{"compound": "GaAlN2", "space_group": "#160", "method": "RS-DDH+SOC", "computed minimum direct band gap [eV]": 4.260}
{"compound": "ScIrRhSi2", "space_group": "#119", "method": "r2SCAN-L", "volume [Å³ per atom]": 15.6}
{"compound": "Cu2CrS4", "space_group": "#111", "method": "rVV10", "remark": "doubtful: the gap is so narrow that the bands may be inverted", "conduction-band effective mass [m0]": 2.18}
{"compound": "AgAlSe2", "space_group": "#156", "method": "HSE06", "computed electronic band gap [eV]": 1.85, "expt.": "AgAlSe2 (I-42d): band gap = 2.55 eV"}